Computed values

According to PBEsol, Bi on the Ge site (Bi_{Ge}) (site 1 of 2) in Ge₂Sn₃ [C2/m] (1-in-12 replacement) has a cell length a of 7.694 angstrom, a unit cell dimension b of 4.439 angstrom, a lattice parameter c of 18.23 angstrom, a ⟨d_NN⟩ (dopant site, 4-fold coordination) of 2.890 angstrom and a relative change in volume per atom of 2.298 %.
According to r²SCAN, Cs₂F₅HMn [I4mm] has a maximum site-projected spin moment of 2.884 μB.
According to PBE, the (100) surface of Lu2Si3N4O3 [P-421m] (7.6 Å film) has an average nearest-neighbor distance ⟨d_NN⟩ of 1.731 angstrom, a geometric slab thickness excluding atomic radii of 6.354 angstrom and a shortest nearest-neighbor distance of 1.585 angstrom.
At the HSE06@PBE level, a two-dimensional (2D) nanosheet of S₃TeW₂ [Pmn2₁] (N = 2 layers) shows a theoretical minimum direct energy gap of 1.274 eV.
According to PBEsol, calcium cadmium bismuth oxide (CaCdBi₄O₁₂) [Pm] has a cell length a of 5.567 angstrom, a unit cell dimension b of 8.011 angstrom and a lattice parameter c of 5.781 angstrom.
According to LDA, a film with its surfaces parallel to the (001) planes of intermetallic MgCuAl₂ (around 14 angstroms thick, outermost aluminum swapped out for germanium) has a work function Φ of 4.71 eV.
According to PBEsol, a neutral Cu vacancy (V_{Cu}) in copper iron manganese oxide (CuFeMn₂O₆) [R3] (cell size N_atoms = 40) has a net μ_spin per cell of 3 μB and a maximum site-projected spin moment of 3.366 μB.
According to PBEsol, the (112̄0) surface of L11 CuNi (slab thickness = 4.9 Å) has a surface energy per unit area of 2.46 J m-2.
According to MACE-MPA-0 (machine-learned potential), gallium aluminum nitride (GaAl₂N₃) [Cmc2₁] has a formation energy from the elements of -1.15 eV/atom.
At the HSE06 level, the (101̄0) surface of scandium aluminum oxide (ScAl₃O₆) [P3̄m1] (slab thickness = 10.9 Å) shows a theoretical bandgap of 4.65 eV.
At the MS2 level, a neutral B vacancy (V_{B}) in hexagonal B₂Hf (hafnium-rich, 24 atoms/cell) (remark: doubtful: it includes the strain energy of another functional's geometry) shows a ΔE_f of 2.29 eV.
According to PBE, neutral Cr on the Mn site (Cr_{Mn}) in spinel Cr₂MnO₄ (cell size N_atoms = 28) has a theoretical widest DOS gap near the Fermi level E_F of 0.411 eV and a theoretical E_LUMO − E_HOMO of 0.000 eV. In the lab, undoped Cr2MnO4 (Fd-3m) shows a band gap of 2.5 eV (single crystal, 10 K, optical conductivity onset from reflectivity).
According to PW91, zinc zirconium oxide (ZnZrO₃) [C2/m] has a theoretical bandgap of 3.38 eV.
According to r²SCAN+rVV10, a neutral Ge vacancy (next to 1 S and 2 Se) in SnGe3SSe3 [Pm] (32-atom cell) has a mean radial shift ⟨Δr⟩ of the defect's first neighbours (negative if inward) of -0.035 angstrom and a largest host-atom relaxation distance of 0.209 angstrom.
According to PBEsol, Ta substituting for Nb in rock-salt NbC [Fm-3m] (1 in 16) has a D(E) averaged from about 0.4 eV below to about 0.4 eV above E_F of 0.357 states/eV per atom.
According to PBE, the (100) surface of lithium iron phosphide (LiFeP) [P4/nmm] (slab thickness = 7.4 Å) (remark: doubtful) has an average nearest-neighbor distance ⟨d_NN⟩ of 2.314 angstrom, a geometric slab thickness excluding atomic radii of 5.519 angstrom and a shortest nearest-neighbor distance of 2.137 angstrom.